Within HSE, monoclinic Al2SrO4 [C2] is found to have a calculated band gap of 5.86 eV. Experiment gives Al2SrO4 (P21) a band gap of 6.5 eV. A film, in (110) orientation, of AlCuPt (approx. thickness 8 Å, Ni instead of the outermost Cu) was studied in r²SCAN, where its calculated band gap equals 0.00 eV. Within GGA-PBEsol, tetragonal Al2PtRh2IrMn2 [P-4m2] is found to have a calculated band gap of 0.00 eV. Within HSE, the (11-20) rhombohedral AgSr2O2Br surface [R-3m] (thickness t = 8.0 Å) is found to have a calculated band gap of 3.39 eV. Within HSE, the (100) surface of YZn2Ga2 [I4/mmm] (8.1 Å film) is found to have a calculated band gap of 0.00 eV. Within HSE06+D3, tetragonal SbH4I [P4/nmm] is found to have a calculated band gap of 4.07 eV. Within HLE17, a film, in (101) orientation, of AuPtCa4 (t_film ≈ 12 Å, surface ∥ parent {111}_cubic) is found to have a calculated band gap of 0.00 eV. Within HSE, the (11-20) surface of W3MoC4 [P-6m2] (7.2 Å film) is found to have a calculated band gap of 0.00 eV.